First-principles data

Cs₃SeO₄H in P4̄3m, no. 215 / HSE / lowest optical phonon at the zone centre (negative if imaginary): 30.84 cm⁻¹
BaYTe₂F in P4/mmm, no. 123 / r²SCAN / formation energy: -2.56 eV/atom
ZnTa2O6 in P42/mnm, +1.5% uniaxial strain along [001] / r²SCAN / energy relative to the unstrained cell: 2.267 meV/atom / uniaxial stress, positive in tension: 4.201 GPa
LiTi₂C in R3m, no. 160 / r²SCAN / density: 3.104 g/cm³ / mean distance to the nearest neighbour: 2.337 Å / lattice constant a: 3.054 Å / lattice constant c: 22.79 Å / mean distance from the Li site to its 12 nearest neighbours: 3.123 Å
Zr₆PdIn in Pm3̄, no. 200 / SCAN+rVV10 / computed band gap: 0.00 eV
beta-GaSe in P63/mmc, +1.5% uniaxial strain along [1-100] / r2SCAN+D3(BJ) / computed smallest direct gap: 1.348 eV [measured: unstrained GaSe (P63/mmc): smallest direct gap = 1.97 eV (powder, diffuse reflectance)]
Ba₄SrAu₂O₈ in I4/mmm, no. 139 / r²SCAN / hole mass (harmonic mean over directions): 1.986 m_e
Sc₂HfN₃ in P3̄m1, no. 164 / rMS-RPBEl / density of states within about 0.2 eV of the Fermi level: 0.172 states/eV per atom
BaMg2SeS2 in Immm, -3% uniaxial strain along [001] / r²SCAN / static dielectric constant: 15.5
Zn₂P₂Se₅S in P1, no. 1 / DD-RSH-CAM / computed band gap: 2.75 eV
PtSBr₂ in P2₁/m, no. 11 / r2SCAN+rVV10 / hole mass (harmonic mean over directions): 1.226 m_e
ZrTiTa₂Ge₂ in I4mm, no. 107 / r²SCAN / lattice constant a: 3.834 Å / lattice constant c: 14.60 Å / density: 9.998 g/cm³ / mean distance to the nearest neighbour: 2.725 Å / mean distance from Zr to its 5 nearest neighbours: 2.759 Å